| Crystal | Space group | System | Method | Remark | Volume [Å³/atom] | measured |
|---|---|---|---|---|---|---|
| ordered W0.5Mo0.5O3 | P42_12 | - | GGA-PBEsol | - | 13 | - |
| GaB4As5 | Cm | - | PET-OMAD-S (machine-learned potential) | - | 15 | - |
| ordered KCl0.5Br0.5 | R-3m | -0.5% isotropic strain within the (0001) plane | MACE-MPA-0 (machine-learned potential) | - | 35 | - |
| Cd2Zn2Se2TeS | P3m1 | - | PET-MAD-S 1.6 (machine-learned potential) | - | 26 | - |
| TiC | P6_3mc | - | GGA-PBE | - | 11 | TiC (Fm-3m): volume = 10.13 Å³/atom (diffraction) |
| AlBBi2 | R3m | pressure: 3 GPa | PET-OMat-S (machine-learned potential) | - | 26 | - |
| omega-phase Ti | - | - | EAM (force field) | - | 18 | Ti (P63/mmc): volume = 17.66 Å³/atom (diffraction) |
| Ti2ScKO6 | P4/mmm | - | MACE-MPA-0+D3(BJ) (machine-learned potential) | - | 11 | - |
| NaOH | P4/nmm | - | GGA-PBE | doubtful | 15 | NaOH (P21/m): volume = 10.98 Å³/atom (diffraction) |
| Zr2SrBaO6 | P4/mmm | - | MACE-MPA-0 (machine-learned potential) | - | 15 | - |
| Al2Ru | I4/mmm | - | r²SCAN | - | 14 | - |
| Zn6WTi | P4/mmm | +1% isotropic strain within the (001) plane | vdW-DF2 | - | 15 | - |
| GeSi2O6 | C222 | pressure: 12 GPa | MACE-MPA-0 (machine-learned potential) | - | 14 | - |
| cubic Hf3N4 | I-43d | -2% biaxial strain in the (111) plane | GGA-PBE | - | 11 | unstrained Hf3N4 (I-43d): volume = 10.75 Å³/atom (diffraction) |
| Co4SiGe | P-6m2 | - | MACE-MPA-0 (machine-learned potential) | - | 11 | - |
| NbTi3B4 | Pm | -2.4% isotropic strain within the (010) plane | MACE-MPA-0 (machine-learned potential) | - | 10 | - |
| Co | Fm-3m | - | r²SCAN | - | 11 | volume = 11.17 Å³/atom (diffraction) |
| Ta6C2N | P312 | +1.5% biaxial strain in the (0001) plane | MACE-MPA-0 (machine-learned potential) | - | 14 | - |
| Pb2ScSbO6 | P4/mmm | -2% [110] uniaxial strain | GGA-PBEsol | - | 13 | - |
| Ca2SiN2Cl2 | C2/m | pressure: 2 GPa | revPBE | - | 20 | - |
| CuGd2O4 | I4/mmm | -1.5% [001] uniaxial strain | PET-OMat-S (machine-learned potential) | - | 13 | unstrained CuGd2O4 (I4/mmm): volume = 12.75 Å³/atom (diffraction) |
| Se | C2/m | - | PBE+D3(BJ) | - | 22 | Se (P21/c): volume = 29.25 Å³/atom (150 K, diffraction) |
| Cu6PtGa | P4/mmm | -1% biaxial strain in the (110) plane | MACE-MPA-0 (machine-learned potential) | - | 13 | - |
| L11 PtCu | - | - | GGA-PBE | - | 14 | - |